[HSE03] Fe3As (P63/mmc), (10-10) surface, 8.7 Å film: computed VBM–CBM gap = 0.00 eV
[HSE06] TaAlCo4 (F-43m): computed VBM–CBM gap = 0.00 eV
[HSE06] galena (lead sulfide) (Fm-3m, no. 225): computed VBM–CBM gap = 0.89 eV; vs lab value: band gap = 0.4 eV (298 K)
[HSE06] monoclinic CdPbSn2Te4 (C2/m, no. 12): computed VBM–CBM gap = 0.28 eV
[HISS] orthorhombic magnesium cyanamide (Pnma, no. 62), (0 1 0)-oriented surface, 8.1 Å thick: computed VBM–CBM gap = 5.19 eV
[HSE06] trigonal C2P2Ti3V (P3m1, no. 156), (11-20)-oriented surface, 6.2 Å thick: computed VBM–CBM gap = 0.00 eV
[HSE06] tetragonal La5PtZn4 (P4/mmm, no. 123), (1 1 0)-oriented surface, 5.2 Å thick: computed VBM–CBM gap = 0.00 eV
[r2SCAN] tetragonal As5GaIn4 (I-4, no. 82), (1 0 0)-oriented surface, 9.5 Å thick: computed VBM–CBM gap = 0.99 eV; vs lab value: In0.8Ga0.2As (alloy, zinc blende, F-43m): band gap = 0.55 eV (film, 77 K, photoluminescence)
[HSE06] tetragonal NbSe4Y (I41/a, no. 88): computed VBM–CBM gap = 1.14 eV
[HSE06] orthorhombic Ge2HfO8Zr (Imm2, no. 44): computed VBM–CBM gap = 3.89 eV
[HSE06] monoclinic O10SSeSn2 (C2, no. 5): computed VBM–CBM gap = 4.27 eV
[HISS] Si (C2/m), (110) surface, 10.8 Å film, hydrogen-capped: computed VBM–CBM gap = 2.85 eV; vs lab value: bulk Si (diamond cubic, Fd-3m): band gap = 1.12 eV (300 K, absorptance spectroscopy with Tauc analysis)
[HSE06] stannite copper cadmium germanium selenide (I-42m, no. 121): computed VBM–CBM gap = 0.87 eV; vs lab value: band gap = 1.29 eV (α, stannite type)
[HSE06] tetragonal HfNi2Si2 (P4/nmm, no. 129), (1 0 0)-oriented surface, 5.5 Å thick: computed VBM–CBM gap = 0.00 eV
[PBEsol+D3] trigonal CaMgO8S2 (P-3m1, no. 164): computed VBM–CBM gap = 5.80 eV
[HISS] YBr3 (R-3), sheet, 3 layers: computed VBM–CBM gap = 5.71 eV
[DD-RSH-CAM] AlGeSe (C2/m): computed VBM–CBM gap = 1.60 eV
[optB88-vdW] rhombohedral InRuZr6 (R-3, no. 148), (10-10)-oriented surface, 4.7 Å thick: computed VBM–CBM gap = 0.00 eV
[BEEF-vdW] BaPd2Al5 (Immm): computed VBM–CBM gap = 0.00 eV
[HSE06] orthorhombic Cu5Pd6V (Cmmm, no. 65), (0 1 0)-oriented surface, 5.8 Å thick: computed VBM–CBM gap = 0.00 eV
[r2SCAN] monoclinic Ba2Ca4Sr3 (C2/m, no. 12), (1 0 0)-oriented surface, 8.3 Å thick: computed VBM–CBM gap = 0.00 eV
[optB88-vdW] monoclinic Ag2Au3Pt2 (C2/m, no. 12), (1 0 0)-oriented surface, 9.5 Å thick: computed VBM–CBM gap = 0.00 eV
[HSE12s] tetragonal NpOS (P4/nmm, no. 129) (remark: doubtful): computed VBM–CBM gap = 0.00 eV
[PBEsol] trigonal Ni2Pt7 (P-31m, no. 162), (11-20)-oriented surface, 7.1 Å thick: computed VBM–CBM gap = 0.00 eV
[HISS] tetragonal BaInPdSn2 (I4mm, no. 107), (1 0 0)-oriented surface, 9.7 Å thick: computed VBM–CBM gap = 0.00 eV
[r2SCAN] trigonal LaNi2ScSn2 (P-3m1, no. 164), (10-10)-oriented surface, 7.6 Å thick: computed VBM–CBM gap = 0.00 eV
[HSE06] orthorhombic CoCuFeSn2 (Pmma, no. 51): computed VBM–CBM gap = 0.00 eV
[r2SCAN] tetragonal AuErRuSn (I-4m2, no. 119): computed VBM–CBM gap = 0.00 eV
[HSE06] GeSb3 (R-3m): computed VBM–CBM gap = 0.00 eV
[r2SCAN] Sr3Al2O6 (I4/mmm): computed VBM–CBM gap = 2.64 eV; vs lab value: Sr3Al2O6 (Pa-3): band gap = 6.3 eV
[LDA] rhombohedral AsGa2N (R3m, no. 160): computed VBM–CBM gap = 0.00 eV
[HISS] hexagonal zinc telluride (P6422, no. 181), (11-20)-oriented surface, 11.4 Å thick: computed VBM–CBM gap = 1.43 eV; vs lab value: bulk ZnTe (zincblende, F-43m): band gap = 2.3 eV